DFT results

With GGA-PBE, we obtain for the (001) surface of V₄GaS₈ (vanadium gallium sulfide) in F-43m (9.8 Å thick layer) a largest spin moment on one atom of 1.339 μB.
Calculations on NaLiTaNbO₆ in C2 with GGA-PBE yield a hole mass (harmonic mean over directions) of 2.093 m_e.
Calculations on scotlandite (PbSO₃) with GGA-PBEsol yield a mean distance from S to its 3 nearest neighbours of 1.545 Å.
Calculations on substitutional Ge on the Si site (Ge_{Si}) in β-Si₃N₄ (1 out of 12) with HSE06@PBE yield a theoretical widest gap near the Fermi level of 5.602 eV and a theoretical gap between filled and empty levels of 5.602 eV. Experiment gives undoped Si3N4 (amorphous) a band gap of 5.0 eV (298 K).
With PBE+D3(BJ), we obtain for a neutral Te-site vacancy (V_{Te}) (next to 3 Bi) in MnBi₂Te₄ (manganese bismuth telluride) in R-3m (28 atoms per supercell) a net spin moment of the cell of 20 μB and a largest spin moment on one atom of 4.181 μB.
With PET-OMat-S (machine-learned potential), we obtain for WTeMoO₉ in P3m1 a volume of 14.0 Å³ per atom.
Calculations on ordered Ga₀.₅Al₀.₅Sb in R3m with LDA yield an energy of formation of -0.17 eV per atom.
With PW91, we obtain for ordered GaP₀.₈As₀.₂(100) surface in Imm2 (5.9 Å thick layer) a theoretical band gap of 0.49 eV. Experimentally, bulk GaP0.8As0.2 (alloy, F-43m) has a band gap of 2.2 eV (300 K).